Simulation summary

When RuNbO₄ [I4̄m2, no. 119] is calculated with MACE-MPA-0 (machine-learned potential), the volume per atom is 13 Å³/atom.

We ran CHGNet 0.3.0 (machine-learned potential) on CoNiTe₂ [P3̄m1, no. 164] (pressurized to 5 GPa) and found that its volume per atom is 17 Å³/atom.

When MnBSbO₅ [P3₁21, no. 152] is calculated with PBE+U, the volume per atom is 12 Å³/atom.

We ran PET-OMat-S+D3(BJ) (machine-learned potential) on ZrTiCo₂P₂ [P4̄m2, no. 115] and found that its volume per atom is 14 Å³/atom.

When Ti₂Mo₂CN [I4̄m2, no. 119] ((100) plane strained biaxially by +2.4%) is calculated with DFT-r2SCAN, the volume per atom is 13 Å³/atom.

We ran Stillinger-Weber (force field) on CdZnSSe [Pmm2, no. 25] and found that its volume per atom is 24 Å³/atom.

We ran EAM (force field) on AgCuAl₂ [Pmm2, no. 25] (ε_[001] = +3%, uniaxial) (remark: doubtful: it relaxed to a cell whose proportions differ from the given one's by over 8%) and found that its volume per atom is 16 Å³/atom.

Experiment gives unstrained FeAsS (P21/c) a volume of 14.62 Å³/atom (diffraction). We ran DFT-PBE on FeAsS [P21/c] (-4.5% biaxial strain in the (100) plane) (remark: doubtful) and found that its volume per atom is 13 Å³/atom.

In the lab, SrSnO3 (Pnma) shows a volume of 13.07 Å³/atom (diffraction). We ran rSCAN on cubic perovskite SrSnO₃ and found that its volume per atom is 13 Å³/atom.

We ran MACE-MPA-0 (machine-learned potential) on ordered Sn₀.₅Si₀.₅O₂ [F4̄3m, no. 216] (pressurized to 0.5 GPa) and found that its volume per atom is 23 Å³/atom.

We ran DFT-PBE on SrCuZnGe₂ [I4̄m2, no. 119] ((001) plane strained biaxially by -0.75%) and found that its volume per atom is 20 Å³/atom.

We ran PBEsol+D3(BJ) on Li₂CuIn [Fm3̄m, no. 225] and found that its volume per atom is 14 Å³/atom.

We ran DFT-PBEsol on Sn₃SSeTe [P3m1, no. 156] and found that its volume per atom is 27 Å³/atom.

When La₃Ta₂N₃O₄ [I4̄m2, no. 119] is calculated with DFT-r2SCAN, the volume per atom is 14 Å³/atom.

We ran PET-OMat-S+D3(BJ) (machine-learned potential) on YAl5N6 [P3m1] (+3% biaxial strain in the (11-20) plane) and found that its volume per atom is 12 Å³/atom.

We ran DFT-PBEsol on In2GaAlO6 [R3] (-2.25% uniaxial strain along [1-100]) and found that its volume per atom is 11 Å³/atom.

We ran PET-OMat-S (machine-learned potential) on ordered Hf₁.₅Ti₀.₅N [Amm2, no. 38] and found that its volume per atom is 15 Å³/atom.

We ran MACE-MPA-0 (machine-learned potential) on Zn₂InAl₃O₈ [R3̄m, no. 166] and found that its volume per atom is 11 Å³/atom.

When TiTaN₂ [P6̄m2, no. 187] (pressurized to 4 GPa) is calculated with DFT-PBEsol, the volume per atom is 10 Å³/atom.

We ran DFT-PBEsol on LuYNi₂In [Amm2, no. 38] ((100) plane strained biaxially by +1%) and found that its volume per atom is 19 Å³/atom.

We ran DFT-PBE on AgGa2S4 [I4/mmm] and found that its volume per atom is 23 Å³/atom.

We ran DFT (LDA) on MgIn₂GeO₆ [P6̄m2, no. 187] (pressurized to 4 GPa) and found that its volume per atom is 11 Å³/atom.

We ran PET-MAD-S 1.6 (machine-learned potential) on Y₂Ni₂SiTe [R3m, no. 160] ((0001) plane strained biaxially by -3%) and found that its volume per atom is 19 Å³/atom.

When ordered Ge₀.₂₅Si₀.₇₅O₂ [Cmmm, no. 65] ((001) plane strained biaxially by +1.6%) is calculated with SevenNet-0 (machine-learned potential), the volume per atom is 9 Å³/atom.

In experiments on Ti2Ni (Fd-3m), the volume is 14.94 Å³/atom (diffraction). When Ti₂Ni [Fd3̄m, no. 227] is calculated with MEAM (force field), the volume per atom is 15 Å³/atom.

Measurements on unstrained CdS (F-43m) find a volume of 24.81 Å³/atom (diffraction). When cubic CdS [F4̄3m, no. 216] (ε_[001] = -1%, uniaxial) is calculated with DFT-PBEsol, the volume per atom is 25 Å³/atom.

When PtNiAlAs [Pmn2₁, no. 31] is calculated with PET-MAD-S 1.6 (machine-learned potential), the volume per atom is 15 Å³/atom.

We ran PET-MAD-S 1.6 (machine-learned potential) on Ta₃VS₁₀ [Amm2, no. 38] and found that its volume per atom is 28 Å³/atom.

Experiment gives V3Si (Pm-3n) a volume of 13.15 Å³/atom (diffraction). When V₃Si [Fm3̄m, no. 225] is calculated with SevenNet-l3i5 (machine-learned potential), the volume per atom is 13 Å³/atom.

In the lab, BaTiO3 (Amm2) at ambient pressure shows a volume of 12.85 Å³/atom (diffraction). We ran PW91 on BaTiO3 [Amm2] (at 4 GPa) and found that its volume per atom is 13 Å³/atom.

Measurements on unstrained TeO2 (P212121) find a volume of 15.23 Å³/atom (diffraction). We ran PET-OMAD-S+D3(BJ) (machine-learned potential) on γ-TeO₂ [P2₁2₁2₁, no. 19] (ε_[100] = +1.6%, uniaxial) (remark: doubtful: it relaxed to a cell whose proportions differ from the given one's by over 8%) and found that its volume per atom is 14 Å³/atom.

As measured, unstrained VN (Fm-3m) has a volume of 8.82 Å³/atom (293 K, diffraction). When VN [P6₃/mmc, no. 194] ((0001) plane strained biaxially by +0.5%) is calculated with PET-OMat-S (machine-learned potential), the volume per atom is 9 Å³/atom.